DFT results

PBE run on BaCo2CO in Fmmm finished: length of lattice vector a = 8.645 Å, cell parameter along the b axis = 8.869 Å, cell parameter along the c axis = 9.039 Å, crystallographic density D_x = 5.429 g cm⁻³, mean nearest-neighbour distance = 2.063 Å
PBEsol run on alpha-titanium, biaxially strained by +2.4% in the (0001) plane, cell otherwise fixed (remark: without LO-TO splitting) finished: highest optical phonon frequency at Γ = 185 cm-1
r2SCAN+rVV10 run on rock-salt lead selenide in Fm-3m, at a pressure of 1 GPa finished: average volume per atom = 29 A^3/atom; vs experimental value: PbSe (Fm-3m) at ambient pressure: volume = 28.45 Å³/atom (120 K, diffraction)
PET-OMat-S (machine-learned potential) run on CsCl-type indium bismuthide finished: average volume per atom = 30 A^3/atom; vs experimental value: InBi (P4/nmm): volume = 29.88 Å³/atom (diffraction)
PET-MAD-S 1.6 (machine-learned potential) run on SnTi3Se8 (tin titanium selenide) in P-4 finished: heat of formation = -0.9 eV atom⁻¹
PBE+U run on EuPt2B (europium platinum boride) in P6_222 finished: largest atomic spin magnetic moment = 6.680 μ_B
LDA run on h-boron nitride finished: average volume per atom = 9 A^3/atom; vs experimental value: volume = 9.04 Å³/atom (diffraction)
PET-MAD-S 1.6 (machine-learned potential) run on TaNbMoSi6 (tantalum niobium molybdenum silicide) in P2, ε = +2% along [001], all other strain components zero finished: E_strain = 5.938 meV/atom, σ (uniaxial, tension positive) = 6.671 GPa